compound  symmetry  system  theory  remark  result  experiment
trigonal Mg$_3$IrCu$_2$(10-10)  No. 164  7.6 Å thick film  DFT (PBEsol)  doubtful  near-Fermi-level density of states (DOS, window half-width ≈ 0.2 eV) 0.353 states/eV per atom  -
NbVO5  Pnma  Ru substituting for V, 1 in 4  r²SCAN+rVV10  -  M$_{tot}$ per cell 1 μ_B; largest atomic spin magnetic moment 0.456 μ_B  -
Sb2OS2  Cmc21  -  DFT (r2SCAN)  -  volume 22.2 Å³/atom  Sb2OS2 (P-1): volume = 22.01 Å³/atom (diffraction)
trigonal Zr$_3$Ti$_3$GeSi$_2$  No. 157  neutral Vac$_\text{Zr}$, relative to the pure elements, supercell of 27 atoms  DFT (r2SCAN)  -  defect formation enthalpy ΔH$_f$ 4.64 eV  -
TiVCoAl  F-43m  -  DFT (r2SCAN)  -  volume 13.6 Å³/atom  -
aragonite CaCO$_3$(001)  -  11.9 Å thick film  MS-PBEl  -  ionization potential (IP) 5.02 eV  -
tetragonal Ta$_2$MoZn  No. 123  -  DFT (r2SCAN)  -  near-Fermi-level density of states (DOS, window half-width ≈ 0.4 eV) 0.442 states/eV per atom  -
orthorhombic V$_5$Ge  No. 65  -  SG4  -  near-Fermi-level density of states (DOS, window half-width ≈ 0.2 eV) 0.940 states/eV per atom  -
tetragonal Y$_5$AgIn$_4$(110)  No. 123  10.0 Å thick film  DFT (r2SCAN)  -  near-Fermi-level density of states (DOS, window half-width ≈ 0.2 eV) 0.690 states/eV per atom  -
monoclinic Ag$_2$Sb$_2$SeS$_5$  No. 8  -  DFT (r2SCAN)  -  near-Fermi-level density of states (DOS, window half-width ≈ 0.4 eV) 0.396 states/eV per atom; mixing energy relative to AgSbSe$_3$ and AgSbS$_3$ in the C2/m structure 5.778 meV/atom  -
monoclinic KNaTl$_2$O$_2$(010)  No. 8  3.5 Å thick film  DFT (r2SCAN)  -  ionization potential (IP) 3.54 eV  -
LaZrNO2  Pnma  C substituting for N, 1 in 8  DFT (r2SCAN)  -  a-axis lattice constant 5.767 Å; b 8.531 Å; c-axis lattice parameter 5.743 Å; mean dopant–neighbour distance over the 4 closest atoms 2.421 Å; per-atom volume change ΔV/V$_0$ 0.304 %  -
Ag2FeSnSe4  Pmn21  Pb substituting for Sn, 1 in 4  r²SCAN+rVV10  doubtful: it includes the strain energy of another functional's geometry  energy of substitution 0.46 eV  -
MoO$_3$-II  -  Y$_\text{Mo}$, site fraction 1/8  optB88-vdW  -  calculated HOMO-LUMO energy gap ΔE$_{HL}$ 0.609 eV  -
LaNiRuGe2  I-4m2  -  SevenNet-l3i5 (machine-learned potential)  -  bulk elastic modulus 105 GPa  -
orthorhombic TlHgAsS$_3$  No. 64  Cd$_\text{Tl}$, with 25% cadmium  hybrid DFT (HSE06)  doubtful  M$_{tot}$ per cell 0.500 μ_B; largest atomic spin magnetic moment 0.163 μ_B  -